Simulation summary

Formula & Space group & expt. & Method & Result \\
\hline
Li2Mn(SO4)2 & P21/c & ordered moment = 4.59 μB (for Mn, 1.85 K, neutron powder diffraction) & r2SCAN+U & maximum local spin magnetic moment μ_spin within a sphere 4.26 Bohr magnetons; avg. spin splitting (VBM − 1 eV to VBM) 0.009 eV; splitting between spin-up and spin-down bands averaged over the bottom 1 eV of empty states 0.010 eV; stabilization energy of the best altermagnetic state over the best competing magnetic state 0.4 meV per magnetic atom \\
Al2Ir2Mn2TaZr & P-4m2, tetragonal & - & r2SCAN & maximum local spin magnetic moment μ_spin within a sphere 3.55 Bohr magnetons; avg. spin splitting (VBM − 1 eV to VBM) 0.090 eV; splitting between spin-up and spin-down bands averaged over the bottom 1 eV of empty states 0.094 eV; largest transport spin polarization 6 %; stabilization energy of the best altermagnetic state over the best competing magnetic state 1.2 meV per magnetic atom \\
Li2CmMo4PoO16 & P-4, tetragonal & - & r2SCAN & maximum local spin magnetic moment μ_spin within a sphere 6.47 Bohr magnetons \\
FeIrNb6 & Pm-3, cubic & - & r2SCAN & maximum local spin magnetic moment μ_spin within a sphere 2.67 Bohr magnetons \\
Ba6Cu3O11Y & Cm, monoclinic & - & r2SCAN & maximum local spin magnetic moment μ_spin within a sphere 0.50 Bohr magnetons \\
Ge2NiO8Sr3 & P-3m1, trigonal & - & r2SCAN+U & maximum local spin magnetic moment μ_spin within a sphere 1.73 Bohr magnetons \\
CrMnSc & I212121, orthorhombic & - & r2SCAN & maximum local spin magnetic moment μ_spin within a sphere 3.62 Bohr magnetons; stabilization energy of the best altermagnetic state over the best competing magnetic state -18 meV per magnetic atom \\
C10H14ClMnN5O5 & P-1, triclinic & - & r2SCAN+rVV10 & maximum local spin magnetic moment μ_spin within a sphere 4.14 Bohr magnetons \\
CrIr4Ru & C2/m, monoclinic & - & r2SCAN & maximum local spin magnetic moment μ_spin within a sphere 2.39 Bohr magnetons \\
Co2GaSc & P4/mmm, tetragonal & - & r2SCAN & maximum local spin magnetic moment μ_spin within a sphere 1.26 Bohr magnetons; stabilization energy of the best altermagnetic state over the best competing magnetic state -10 meV per magnetic atom \\
Nb2Ti3Zn3 & Immm, orthorhombic & - & r2SCAN & maximum local spin magnetic moment μ_spin within a sphere 0.84 Bohr magnetons \\
CGe2Mn2Y2 & C2/m, monoclinic & - & r2SCAN & maximum local spin magnetic moment μ_spin within a sphere 2.70 Bohr magnetons \\